Simulation summary

According to MS2, InBN2 (P-4m2) has a calculated E_g^dir of 0.976 eV.
At the DFT-LDA level, trigonal CdPbSnSe3 (cadmium lead tin selenide) (P3m1) (remark: doubtful: the gap is so narrow that the bands may be crossed or inverted) shows a calculated E_g^dir of 0.143 eV.
According to DFT (PBEsol), NaInSe2 (R-3m) has a calculated E_g^dir of 1.215 eV.
According to GW (G0W0 from PBE), cubic Na2O (sodium oxide) (Fm-3m) (P = 7.5 GPa) has a calculated E_g^dir of 4.519 eV.
According to TPSS, orthorhombic Al3P2Sb (Imm2) (lattice parameters set to Al3P2As values) has a calculated E_g^dir of 0.476 eV.
According to DFT-LDA, cubic intermetallic VFeBi (F-43m) (lattice parameters set to VFeSb values) has a calculated E_g^dir of 1.108 eV.
At the GW (G0W0 from PBE) level, wurtzite AlN (P63mc) (+4.5% biaxial strain in the (0001) plane) shows a calculated E_g^dir of 4.806 eV. As measured, unstrained AlN (wurtzite, P63mc) has a band gap of 6.2 eV (298 K).
According to GLLB-SC, AlSb (aluminum antimonide) (+2.25% [111] uniaxial strain) has a calculated E_g^dir of 2.435 eV. Measurements on unstrained AlSb (zincblende, F-43m) find a smallest direct gap of 2.3 eV (0 K, at zone centre).
According to r2SCAN meta-GGA, KYS2 (R-3m) (+1.5% biaxial strain in the (0001) plane) has a calculated E_g^dir of 3.449 eV.
According to PBE+D3(BJ), rhombohedral BaCO3 (R3m) has a calculated E_g^dir of 4.737 eV.
According to r2SCAN meta-GGA, marcasite RuP2 has a calculated E_g^dir of 1.146 eV.
At the SCAN level, wurtzite CdS shows a calculated E_g^dir of 1.573 eV. Experiment gives it a band gap of 2.58 eV (at 1.3 K).
At the GW (G0W0 from LDA) level, rock-salt KBr (Fm-3m) (at 1.5 GPa) shows a calculated E_g^dir of 7.192 eV. Experimentally, KBr (rock salt, Fm-3m) at ambient pressure has a band gap of 7.4 eV (mostly low-temperature values).
At the HSE06 hybrid DFT level, Pb3Se2Te (P-3m1) shows a calculated E_g^dir of 0.839 eV.
At the LDA+U level, tetragonal ordered Cd0.5Zn0.5S (P-4m2) (biaxially strained by +2.4% in the (001) plane) shows a calculated E_g^dir of 1.409 eV.
According to HSE06 hybrid DFT, FeSi-type RuSi (P213) (remark: doubtful: the step to a band edge, which was taken from another method's bands, may not hold here) has a calculated E_g^dir of 0.748 eV. Experiment gives it a band gap of 0.26 eV (electrical transport).
According to PBEsol+D3(BJ), rock-salt SrO (biaxially strained by +1% in the (111) plane) has a calculated E_g^dir of 3.237 eV. As measured, unstrained SrO (NaCl structure, Fm-3m) has a smallest direct gap of 5.79 eV (2 K, at X).
At the HSE06 hybrid DFT level, trigonal ScAl2N3 (scandium aluminum nitride) (P3m1) shows a calculated E_g^dir of 4.281 eV.
At the PBE0@PBE level, rutile MgF2 (P4_2/mnm) shows a calculated E_g^dir of 10.14 eV. In experiments on it, the band gap is 12.4 eV (reflectance).
According to DFT-LDA, rhombohedral ordered In0.5Al0.5N (R3m) (biaxially strained by -0.5% in the (0001) plane) has a calculated E_g^dir of 0.920 eV. In experiments on In0.5Al0.5N (alloy, wurtzite, P63mc), the optical gap is 2.56 eV (film, sputtered on sapphire, degenerate n-type 10^20-10^21 cm-3, Burstein-Moss shifted).
According to DFT (PBEsol), trigonal Lu2InN3 (lutetium indium nitride) (P-3m1) has a calculated E_g^dir of 1.907 eV.
At the HSE06@PBE level, cubic BaF2 (Fm-3m) shows a calculated E_g^dir of 8.987 eV. In the lab, it shows a smallest direct gap of 11.0 eV (fluorite, single crystal, Γ15-Γ1 interband transition, above exciton peak, reflection spectra).
At the DFT (PBEsol) level, zinc-blende Si0.5Ge0.5 shows a calculated E_g^dir of 1.635 eV.
According to r2SCAN meta-GGA, rock-salt ZnO (P = 6 GPa) has a calculated E_g^dir of 3.144 eV. When ZnO (wurtzite, P63mc) at ambient pressure is measured, the band gap is 3.35 eV (300 K, direct).